Task: estimate the r²SCAN result for Co2AsP in Pmc21.
Answer: atomic volume 12 Å³ per atom

Task: estimate the r2SCAN+rVV10 result for monoclinic SnS2O8 in C2/m.
Answer: atomic volume 13 Å³ per atom

Task: estimate the r²SCAN result for tetragonal InAu5Ca in I-4m2.
Answer: atomic volume 20 Å³ per atom

Q: What does r²SCAN give for monoclinic AlNaP in C2/m?
A: The atomic volume is 22 Å³ per atom.

Task: estimate the r²SCAN result for tetragonal BiIn2Au4Sb in I4/mmm.
Answer: atomic volume 24 Å³ per atom

Task: estimate the r²SCAN result for monoclinic ZnAgPtLa2 in P21/m.
Answer: atomic volume 25 Å³ per atom

Q: What does r2SCAN+U give for monoclinic Fe3SbP4O16 in Pm?
A: The atomic volume is 12 Å³ per atom.

Q: What does r2SCAN+rVV10 give for KHgAsCl6 in P312?
A: The atomic volume is 29 Å³ per atom.

Task: estimate the r²SCAN result for Li4MgCdSn2 in P-4m2.
Answer: atomic volume 19 Å³ per atom

Q: What does r2SCAN+rVV10 give for monoclinic Nb3Cs2O5Cl7 in C2/c?
A: The atomic volume is 23 Å³ per atom.

Task: estimate the r²SCAN result for monoclinic RaB2F8 in C2/m.
Answer: atomic volume 13 Å³ per atom

Task: estimate the r²SCAN result for tetragonal AlNi6Si in P4/mmm.
Answer: atomic volume 11 Å³ per atom

Task: estimate the r²SCAN result for Y3RhPt2Ga2Sn in Amm2.
Answer: atomic volume 20 Å³ per atom

Q: What does r²SCAN give for orthorhombic In4Rh4La3 in Immm?
A: The atomic volume is 23 Å³ per atom.

Task: estimate the r²SCAN result for triclinic Cr2S3 in P-1.
Answer: atomic volume 17 Å³ per atom

Task: estimate the r²SCAN result for monoclinic Pt5As in C2/m.
Answer: atomic volume 16 Å³ per atom

Q: What does r2SCAN+rVV10 give for monoclinic ScAgCa2Te4 in P2/m?
A: The atomic volume is 29 Å³ per atom.

Q: What does r²SCAN give for tetragonal IrLaCaSr2 in P4/mmm?
A: The atomic volume is 40 Å³ per atom.

Task: estimate the r2SCAN+U result for MgCr2O4 in Fd-3m.
Answer: atomic volume 10 Å³ per atom
Measurements on MgCr2O4 (Fd-3m) find a volume of 10.33 Å³/atom (diffraction).

Q: What does r²SCAN give for orthorhombic InAg2Ba2 in Immm?
A: The atomic volume is 32 Å³ per atom.

Q: What does r²SCAN give for Na2NiH4 in I4/mmm?
A: The atomic volume is 12 Å³ per atom.

Q: What does r²SCAN give for tetragonal PdRuZr4 in P4/mmm?
A: The atomic volume is 20 Å³ per atom.

Q: What does r2SCAN+rVV10 give for orthorhombic Al2Y5Sb2 in Cmce?
A: The atomic volume is 27 Å³ per atom.

Q: What does r²SCAN give for orthorhombic IrRhNiTa in Pmmm?
A: The atomic volume is 14 Å³ per atom.